Calculated properties

At the r2SCAN+D3(BJ) level, the (110) face of Sr2SiO4 (space group P21/m, No. 11) (thickness t = 7.7 Å) shows an electron affinity of 0.7 eV.

At the DFT-PBEsol level, the (100) surface of CaSn4Se6 (space group Cmm2) (8.7 Å film) shows a surface energy of 0.3 J/m².

According to DFT-PBEsol, a Mg substitutional on In (MgIn) in Y5Ag2In (space group I4/mcm, No. 140) (1 out of 4) has a density of states within about 0.4 eV of the Fermi level of 1.237 states/eV per atom.

At the DFT-PBEsol level, the (101) face of Y5PdIn4 (space group P4/mmm, No. 123) (thickness t = 13.8 Å) shows a surface energy of 1.3 J/m².

At the DFT-PBEsol level, the (100) surface of CaZnPtGe2 (space group I-4m2) (6.2 Å film) shows a surface energy of 1.1 J/m².

According to vdW-DF3-opt2, the (10-10) face of Ni3Cu5In4 (space group P-3m1, No. 164) (thickness t = 3.7 Å) (remark: doubtful: it includes the strain energy of another functional's geometry) has a surface energy of 1.2 J/m².

Experimentally, Tl4SiS4 (phase not stated) has a band gap of 2.2 eV. At the DD-r2SCANH level, Tl4SiS4 (space group Cc, No. 9) shows a calculated widest gap near the Fermi level of 3.099 eV and a calculated gap between filled and empty levels of 3.099 eV.

In experiments on BiF3 (Fm-3m), the volume is 12.10 Å³/atom (295 K, diffraction). At the hybrid DFT (HSE06) level, BiF3 (space group Cmcm, No. 63) shows a volume of 14 Å³ per atom.